First-principles data

## monoclinic NaLi2(NO3)3 (C2/c, monoclinic)
r²SCAN results
εs: 7.8

## hexagonal ScAgBe4 (P-6m2, hexagonal)
r²SCAN results
magnetization M: 0.00 Bohr magnetons per atom

## La3ThPt3 (R-3c)
r²SCAN results
spin polarization of the current (negative for minority spin): 0.0 %
minimum plasma energy ħω_p over all directions: 2.11 eV
maximum plasma frequency over all directions: 2.23 eV
ρλ product: 27.1 10⁻¹⁶ Ω m²
resistivity times electron mean free path along the axis where the product is smallest: 24.8 10⁻¹⁶ Ω m²
product of bulk resistivity and mean free path along the least favourable axis: 28.4 10⁻¹⁶ Ω m²

## tetragonal YSn3As4 (I4/mmm, tetragonal)
r²SCAN results
atomic volume: 24.3 Å³ per atom

## orthorhombic CsAc2CuS4 (Cmcm, orthorhombic), element: Cu
PBEsol results
minimum PBEsol frequency across phonons at cell-doubling wavevectors and optical phonons at the Brillouin-zone center: 21 cm^-1

## hexagonal Mg6AuGa2 (P-62c, hexagonal)
r²SCAN results
mass density: 4.55 g/cm³
energy relative to the most stable decomposition products: 0 meV/atom
cohesive energy: 2.43 eV/atom
density of states at the Fermi energy: 0.33 per eV per atom

## monoclinic BaBO2(OH) (P21/c, monoclinic)
HSE06 results
calculated bandgap energy: 6.44 eV

## trigonal Sn3W8Se19 (P3, trigonal)
r²SCAN results
atomic volume: 24.9 Å³ per atom

## HfSeS2 (Pm)
r²SCAN+D4 results
average electron effective mass: 0.28 mₑ

## Hg4BrF (I4mm)
r²SCAN+rVV10 results
mass density: 7.78 g/cm³
energy relative to the most stable decomposition products: 246 meV/atom
cohesive energy: 1.27 eV/atom

## rhombohedral Ti2W4Tc (R-3m, rhombohedral)
r²SCAN results
magnetization M: 0.00 Bohr magnetons per atom

## Li4H3F (P-6m2)
PBEsol results
mass density: 1.11 g/cm³

## NaAl2Si2 (P-3m1)
r²SCAN+rVV10 results
ΔEf: 0.03 eV/atom

## SrHfAs2 (R-3m), temperature: 300, grain: 50
Boltzmann equation in PET-MAD, on a structure that the potential relaxed and DFT didn't results
average lattice thermal conductivity at room temperature from the Boltzmann transport equation with a machine-learned potential: 4.79 W/m·K
largest principal value of the lattice thermal conductivity tensor at room temperature (machine learning interatomic potential, phonon BTE): 5.01 W/m·K
lowest directional lattice thermal conductivity at room temperature from the Boltzmann transport equation with a machine-learning interatomic potential: 4.35 W/m·K
κph anisotropy ratio (max/min, 300 K, MLFF + BTE): 1.15
mean lattice contribution to the thermal conductivity at room temperature with all elements monoisotopic (Boltzmann equation, machine-learnt potential): 4.81 W/m·K
mean frequency-normalised phonon linewidth at room temperature from MLIP-based Boltzmann transport: 0.9 %

## rhombohedral Tl2Cd2Te3 (R-3m, rhombohedral)
the learned potential PET-MAD, at its own relaxed structure and not DFT's results
MLIP-relaxed volume: 35.89 Å³ per atom
E_f (MLIP energies, MLIP-relaxed geometries): -0.448 eV/atom
ΔE_MLIP vs. competing phases (all phases MLIP-relaxed): 52 meV/atom

## orthorhombic OsOCl2 (Immm, orthorhombic)
r²SCAN results
ΔEf: -0.85 eV/atom

## Zr3Zn (Pm-3m)
r²SCAN results
atomic volume: 20.4 Å³ per atom

## cubic PdAsS (P213, cubic)
a learned potential, harmonic, on a structure that the potential relaxed and DFT didn't results
lowest zone-center optical phonon frequency (MLIP, imaginary shown as negative): 101 cm^-1
highest Γ-point phonon frequency without LO-TO splitting (machine-learning potential): 332 cm^-1
minimum phonon frequency over cell-doubling q-points with a machine-learned interatomic potential (negative values denote imaginary frequencies): 61 cm^-1
most negative phonon frequency (MLIP, 0 if no imaginary modes): 0 cm^-1
highest phonon frequency from a machine-learned interatomic potential: 341 cm^-1
first moment of the normalised phonon DOS from a machine-learned potential: 199 cm^-1

## triclinic CaZn(SCN)4 (P-1, triclinic)
DD-r²SCANH with spin-orbit coupling results
calculated bandgap energy: 6.06 eV

## monoclinic Zr2Nb2MoAl (C2/m, monoclinic)
r²SCAN results
ΔEf: -0.18 eV/atom

## perovskite DyCrO3
r²SCAN+U results
minimum energy spacing between the highest and second-highest valence bands near the band edge: 0.00 eV
mh* along the lightest direction: 3.27 mₑ
highest hole effective mass in any crystal direction: 4.20 mₑ
separation ΔE between the top valence band and the next lower band at the hole band edge: 0.00 eV
energy separation between the CBM and the opposite-spin conduction band edge: 0.00 eV
energy separation between the VBM and the opposite-spin valence band edge: 0.00 eV

## monoclinic PbGe3S4 (Pm, monoclinic)
vdW-DF-cx results
atomic volume: 21.4 Å³ per atom

## tetragonal NaF (P42/mcm, tetragonal)
r²SCAN+rVV10 results
atomic volume: 13.4 Å³ per atom
experiment: NaF (Fm-3m): volume = 12.44 Å³/atom (303 K, diffraction)

## hexagonal ZnMoN2 (P63mc, hexagonal)
r²SCAN results
mass density: 7.50 g/cm³
energy relative to the most stable decomposition products: 17 meV/atom